Computed values

Experiment gives MgTi2O5 (Cmcm) a band gap of 3.4 eV (pseudobrookite). Calculations on karrooite (MgTi2O5) (Cmcm) (on the r2SCAN structure) with DD-RSH-CAM yield a theoretical band gap of 5.93 eV.
With PBE0, we obtain for monoclinic Tl2BiP2S7 (#15) (structure from r2SCAN with the rVV10 vdW correction) a theoretical band gap of 3.45 eV.
When Tl2TeI6 (P21/c) is measured, the optical gap is 1.47 eV (optical). Calculations on Tl2TeI6 (P21/c) with PBE+D3 yield a theoretical band gap of 1.43 eV.
With PBEsol+DMFT at 600 K, paramagnetic, we obtain for monoclinic Ba2V4Te3O18 (#15) (using the r²SCAN-relaxed structure) a theoretical band gap of 3.00 eV.
Calculations on orthorhombic Na3VB6O13 (#19) with r2SCAN0 yield a theoretical band gap of 6.44 eV.
When RbCl (Fm-3m) is measured, the band gap is 8.2 eV (NaCl type). Calculations on rock-salt rubidium chloride with PBE+D3 yield a theoretical band gap of 4.99 eV.
Calculations on Na2Te (Fm-3m) with HSE06 yield a theoretical band gap of 2.88 eV.
Calculations on cubic Ca3Al2Si3O12 (#230) with PBE yield a theoretical band gap of 5.02 eV.
In experiments on NaBr (Fm-3m), the band gap is 7.7 eV (single crystal). With QSGW, we obtain for rock-salt NaBr (Fm-3m) (on the r2SCAN+rVV10 structure) a theoretical band gap of 8.28 eV.
In the lab, LiTaO3 (R3c) shows a band gap of 4.53 eV (powder, diffuse reflectance). Calculations on LiNbO3-type lithium tantalate with PBE0 yield a theoretical band gap of 6.19 eV.
Experimentally, SrTe (Fm-3m) has a smallest direct gap of 3.6 eV (optical spectroscopy). Calculations on rock-salt strontium telluride (#225) with PBEsol yield a theoretical band gap of 1.56 eV.
Experiment gives KYbSiS4 (monoclinic) a band gap of 2.34 eV (single crystal). Calculations on monoclinic KYbSiS4 (#4) (using the r²SCAN-relaxed structure) with r2SCANh yield a theoretical band gap of 1.15 eV.
With G0W0 from r2SCAN, we obtain for monoclinic lead sesquioxide (#14) (using the r²SCAN-relaxed structure) a theoretical band gap of 2.21 eV.
Measurements on CsVO3 (Pbcm) find a band gap of 3.1 eV (powder, 295 K, diffuse reflectance). Calculations on CsVO3 (Pbcm) with r2SCAN+D4 yield a theoretical band gap of 3.49 eV.
In the lab, CuSbS2 (Pnma) shows an optical gap of 1.4 eV (taken as an indirect edge, at an unstated temperature, by diffuse reflectance, on a powder). Calculations on chalcostibite copper antimony disulfide with BEEF-vdW yield a theoretical band gap of 0.82 eV.
In the lab, Sr2CaWO6 (P21/c) shows a band gap of 3.51 eV (double perovskite, powder, optical gap quoted from earlier work). With PBE0, we obtain for Sr2CaWO6 (P21/c) a theoretical band gap of 5.46 eV.
Calculations on trigonal iron(II) bromide (#164) with B3LYP (remark: it relaxed far from the starting structure) yield a theoretical band gap of 3.46 eV.
Experimentally, Ba4Ga4SnSe12 (P-421c) has a band gap of 2.16 eV (tetragonal). Calculations on tetragonal Ba4Ga4SnSe12 (#114) (structure from r2SCAN with the rVV10 vdW correction) with G0W0 from HSE06 yield a theoretical band gap of 3.08 eV.
As measured, Pb7Bi4Se13 (C2/m) has an optical gap of 0.23 eV (at an unstated temperature, by diffuse reflectance). With r2SCANh, we obtain for monoclinic Pb7Bi4Se13 (#12) (structure from r2SCAN with the rVV10 vdW correction) a theoretical band gap of 1.15 eV.
With HSE06, corrected for spin-orbit coupling, we obtain for SiI4 (Pa-3) a theoretical band gap of 3.79 eV.
Measurements on Ag2In2GeSe6 (Cc) find a band gap of 1.62 eV (100 K, optical absorption edge). With evGW0, we obtain for monoclinic Ag2In2GeSe6 (#9) (structure from r2SCAN with the rVV10 vdW correction) a theoretical band gap of 1.62 eV.
When BiI3 (R-3) is measured, the optical gap is 1.81 eV (298 K, absorption edge, 200 um thick, optical transmission). With r2SCANh, we obtain for rhombohedral bismuth triiodide a theoretical band gap of 3.29 eV.
Calculations on kalininite (zinc thiochromite) with PBE+U yield a theoretical band gap of 1.07 eV.
Experiment gives CoGa2O4 (spinel, Fd-3m) an optical gap of 3.55 eV (single crystal, ellipsometry). With r2SCAN+rVV10, we obtain for inverse spinel cobalt gallate (#74) a theoretical band gap of 0.83 eV.
Experimentally, PtS (P42/mmc) has a band gap of 0.64 eV (thermal gap). With revTPSS, we obtain for cooperite (platinum(II) sulfide) a theoretical band gap of 0.57 eV.
When GeS2 (phase not stated) is measured, the band gap is 3.4 eV. Calculations on β-GeS2 (P21/c) with RPBE (remark: it relaxed far from the starting structure) yield a theoretical band gap of 2.29 eV.
Measurements on FeSi2 (Cmce) find a band gap of 0.85 eV (orthorhombic β, 298 K, direct). Calculations on orthorhombic iron disilicide with B3LYP yield a theoretical band gap of 1.77 eV.
Measurements on Bi12SiO20 (I23) find a band gap of 3.25 eV (single crystal, spectroscopic ellipsometry). Calculations on Bi12SiO20 (I23) (on the r2SCAN structure) with PBE0 yield a theoretical band gap of 4.31 eV.
In the lab, SnTe (Fm-3m) shows a band gap of 0.3 eV (rock-salt, 0 K, direct). With HSE06+D3, we obtain for cubic tin(II) telluride a theoretical band gap of 0.00 eV.
In the lab, BiSI (Pnma) shows an optical gap of 1.58 eV (light polarised E perpendicular to c). With mBJ, we obtain for demicheleite-(I) (bismuth sulfoiodide) (structure from r2SCAN with the rVV10 vdW correction) a theoretical band gap of 2.30 eV.
As measured, CsSmGeSe4 (P212121) has a band gap of 2.2 eV. Calculations on orthorhombic CsSmGeSe4 (#19) with r2SCANh (remark: 4f levels left out) yield a theoretical band gap of 2.73 eV.
Measurements on Zn3P2 (P42/nmc) find a band gap of 1.5 eV. With OFR2, we obtain for alpha-Zn3P2 (P42/nmc) a theoretical band gap of 0.43 eV.